First-principles data

When MnCu$_{2}$SiSSe$_{3}$ in Cm is calculated with PBEsol (remark: without LO-TO splitting), the highest optical phonon frequency at Γ is 449 cm^-1.
We ran LDA on Sn$_{4}$NiAuPd$_{4}$ in Pm (remark: doubtful) and found that its DOS within ~0.2 eV of E$_{F}$ is 0.453 states/eV per atom.
When C$_{24}$H$_{10}$F$_{24}$N$_{10}$Rh$_{2}$ in P-1 is calculated with HSE06, the calculated E$_{g}$^dir is 4.268 eV.
When Sn$_{2}$Al$_{2}$AgLiSe$_{8}$ in Imm2 is calculated with GW (G0W0@PBEsol), the calculated E$_{g}$^dir is 0.649 eV and the median optical excitation energy is 5.000 eV.
We ran HSE06 on GdRbTe$_{2}$ in R-3m (on the lattice of RbCeTe2) and found that its largest on-site spin moment is 6.885 μB.
When Bi$_{2}$PdFeTi$_{2}$ in I-42d (at 2.5 GPa) is calculated with BLYP, the calculated band-gap energy is 0.6 eV.
We ran HISS on V5W3Pd4 in I4mm (I4mm order with 50% unlike pairs) and found that its DOS within ~0.4 eV of E$_{F}$ is 0.449 states/eV per atom.
When HNiTe2 in Pmn21 is calculated with r2SCAN+rVV10, the ΔH$_{f}$ is 0.0 eV per atom.
We ran r2SCAN on ZnAg$_{2}$Ba$_{2}$O$_{2}$Se$_{2}$ in I4/mmm and found that its ΔH$_{f}$ is -1.6 eV per atom.
When RhFeTiGe in F-43m is calculated with r2SCAN, the DOS within ~0.2 eV of E$_{F}$ is 0.452 states/eV per atom, the average Fermi velocity is 3.038 10⁵ m/s, the spin polarization near the Fermi level is 69.35 %, the VRH shear modulus G is 60.26 GPa, the VRH-averaged elastic modulus E is 163.8 GPa and the C$_{11}$ is 234.2 GPa.
We ran r2SCAN+rVV10 on ordered SnSe$_{1.5}$Te$_{0.5}$ in P3m1 and found that its average volume per atom is 27 Å³/atom.
When BiTlLiK in R3m is calculated with PET-OMAD-S (machine-learned potential), the C$_{44}$ is 7.98 GPa, the isotropic Poisson ratio (VRH) is 0.284, the longitudinal sound speed in the polycrystalline material is 2.263 km/s, the aggregate shear-wave velocity V$_{S}$ is 1.243 km/s and the Debye temperature Θ$_{D}$ from the average sound velocity is 129.5 K.
We ran LDA on Tl$_{6}$Pd in P4/mmm and found that its calculated band-gap energy is 0.0 eV.
We ran DD-RSH-CAM on C$_{4}$H$_{10}$N$_{2}$O$_{4}$ in P2$_{1}$2$_{1}$2$_{1}$ (-1% biaxial strain in the (001) plane) and found that its calculated E$_{g}$^dir is 9.765 eV. In the lab, unstrained C4H10N2O4 (P212121) shows an optical gap of 5.1 eV (single crystal, UV-vis absorbance and diffuse reflectance edge).
When CdZnCsBO$_{3}$Cl$_{2}$ in R3 is calculated with DD-r2SCANH, the calculated E$_{g}$^dir is 7.617 eV.
When TeOBr$_{4}$ in I4/m (on the lattice of WOBr4) is calculated with HSE06, the calculated band-gap energy is 1.0 eV.